Simulation summary

rSCAN run on WZ GaAs(10-10) surface, 13.8 Å film (remark: doubtful: it includes the strain energy of another functional's geometry) finished: surface formation energy = 0.61 J m⁻² [expt.: GaAs (zinc-blende, F-43m): surface energy 0.86 J/m² ((110) face)]
revPBE run on NiAs-type CrTe(10-10) surface, 3.5 Å film finished: net magnetization = 2.00 μB/atom
PET-OMAD-S+D3(BJ) (machine-learned potential) run on Zn2CdHgSe4 (P-42m) finished: isotropic shear modulus μ (Hill approximation) = 19.97 GPa, VRH Young's modulus = 54.11 GPa, maximum zone-centre vibrational frequency of the computational cell = 217.6 1/cm, excess enthalpy over a mechanical mixture of P-43m Zn₃CdSe₄ and P-43m CdHg₃Se₄ = 3.603 meV/atom, ν (Hill average) = 0.355, polycrystalline P-wave velocity = 3.709 km s⁻¹
GGA-PBEsol run on Na1 Pb1(110) surface (P4/mmm, #123), 7.1 Å film finished: average DOS within approximately ±0.2 eV of the Fermi level = 0.679 states/eV per atom
GGA-PBEsol run on Pd1 Si2 Ti1(010) surface (P2₁/m, #11), 7.1 Å film (remark: doubtful: it includes the strain energy of another functional's geometry) finished: surface formation energy = 1.60 J m⁻²
GGA-PBE run on Mg3Al2N4 (C2/c), Na substituting for Mg (12-fold site), 8.33% Na finished: lattice parameter a = 10.07 Å, unit-cell parameter b = 7.230 Å, c lattice constant = 5.541 Å, average nearest-neighbor distance at the 12-coordinate dopant site = 2.502 Å, per-atom volume change ΔV/V0 = 1.364 %
AM05+SOC run on Au1 In2 (Fm-3m, #225), Ag incorporated on the Au sublattice (AgAu), 25% Ag finished: average DOS within approximately ±0.4 eV of the Fermi level = 0.335 states/eV per atom
SCAN run on LiGaGe-type LiZnSb finished: calculated E_gap = 0.41 eV
revPBE run on Hf3 S4 Se2, 2D slab finished: ionization potential = 5.74 eV
r²SCAN run on Al2 Co1 Ni1 (Fm-3m, #225), Pd incorporated on the Co sublattice (PdCo), 1 in 8 finished: average DOS within approximately ±0.4 eV of the Fermi level = 0.279 states/eV per atom, spin polarization near EF = 7.31 %, total magnetic moment per cell = 9.261 μB, highest spin moment of any atom = 1.173 μB
GGA-PBE run on Ca1 Ge2 Pd2(100) surface (I4/mmm, #139), 8.7 Å film finished: surface formation energy = 0.92 J m⁻²
GGA-PBEsol run on DyNiSb (F-43m), (110) surface, 4.4 Å film finished: mean nearest-neighbour distance = 2.525 Å, height difference between the highest and lowest nuclei in the film = 2.437 Å, shortest interatomic distance d_min = 2.500 Å
PBE+D3(BJ) run on WMoS2Se2 (P3m1) finished: calculated width of the largest electronic gap close to EF = 0.357 eV, calculated energy gap between occupied and unoccupied states = 0.357 eV [expt.: WMoS2Se2 (alloy, P63/mmc): optical gap 1.74 eV (nanostructure, UV-Vis absorbance)]
HSE run on Pb4SnS4Te (Cm) finished: calculated width of the largest electronic gap close to EF = 0.561 eV, calculated energy gap between occupied and unoccupied states = 0.561 eV
GGA-PBEsol run on Ge2 N2 O1 (Cc, #9) finished: shortest interatomic distance d_min = 1.781 Å
GGA-PBE run on Ca2 H1 N1 (P-3m1, #164) finished: lattice parameter a = 3.506 Å, c lattice constant = 6.167 Å, calculated density = 2.407 g cm⁻³, mean nearest-neighbour distance = 2.474 Å, shortest interatomic distance d_min = 2.395 Å
r²SCAN run on Mg1 O3 Zn2 (P3m1, #156), neutral Zn vacancy (VZn) (site 2 of 4), 36-atom cell, from the pure elements finished: energy of formation = 6.18 eV
r²SCAN run on Cl6 Ga1 Ti1, 2D slab finished: electron affinity χ = 5.25 eV
PBE+D3(BJ) run on S1 Sb2 Te2 (R3m, #160), 2D slab, 2 layers (remark: doubtful) finished: electron affinity χ = 5.35 eV
GGA-PBEsol run on ordered AlAs₀.₅Sb₀.₅ (P-4m2, #115), Ge incorporated on the As sublattice (GeAs), 1 in 8 finished: lattice parameter a = 4.186 Å, c lattice constant = 5.947 Å, average nearest-neighbor distance at the 4-coordinate dopant site = 2.474 Å, per-atom volume change ΔV/V0 = 0.137 %
GGA-PBE run on ordered K₀.₅Na₀.₅HS (Pm, #6), neutral H vacancy (VH) (site 2 of 2), 36-atom cell, from the pure elements finished: energy of formation = 1.55 eV
PBE0@PBE run on SnS (Pnma), (010) surface, 4.0 Å film finished: electron affinity χ = 3.40 eV [expt.: SnS (Pnma): electron affinity 3.65 eV (single crystal, 300 K, XPS and IPES)]
GGA-PBEsol run on ordered Ge₁.₅Si₁.₅N₄ (P-6, #174), Ga incorporated on the Ge sublattice (GaGe), 1 in 6 finished: lattice parameter a = 7.858 Å, c lattice constant = 2.996 Å, average nearest-neighbor distance at the 4-coordinate dopant site = 1.882 Å, per-atom volume change ΔV/V0 = 0.886 %
GGA-PBE run on ordered In₀.₇₅Al₀.₂₅N(11-20) surface (P3m1, #156), 5.1 Å film finished: electron affinity χ = 4.65 eV
GGA-PBEsol run on Ge3 Si1 Sn2 (P3m1, #156) finished: lattice parameter a = 4.196 Å, c lattice constant = 10.27 Å
GGA-PBE run on Ca1 F1 H1(110) surface (F-43m, #216), 5.7 Å film (remark: doubtful: it includes the strain energy of another functional's geometry) finished: surface formation energy = 0.56 J m⁻²
r2SCAN+rVV10 run on Fe4Co (I4/mmm), (001) surface, 14.3 Å film finished: average DOS within approximately ±0.2 eV of the Fermi level = 0.717 states/eV per atom, spin polarization near EF = -62.41 %, highest spin moment of any atom = 3.147 μB
DFT-LDA run on TaS2 (R-3m), sheet, 4 layers (remark: doubtful: the differences between the cells may be largely numerical noise or rounding) finished: average DOS within approximately ±0.2 eV of the Fermi level = 0.491 states/eV per atom
GGA-PBE run on Lu1 O8 Sc1 Ta2 (C2, #5), neutral O vacancy (VO) (site 2 of 4), 24-atom cell, from the pure elements finished: energy of formation = 5.65 eV
DFT-LDA run on Ge1 Ni1 Pd1 Si1 (Pmn2₁, #31) (remark: doubtful: it includes the strain energy of another functional's geometry) finished: ΔEf = -0.44 eV atom⁻¹
SevenNet-0 (machine-learned potential) run on N2 W1(11-20) surface (P6₃/mmc, #194), 4.4 Å film finished: surface formation energy = 1.51 J m⁻²
GGA-PBEsol run on O2 Si1 (P1, #1), neutral H in an interstitial position (Hᵢ), 24-atom cell finished: total magnetic moment per cell = 1 μB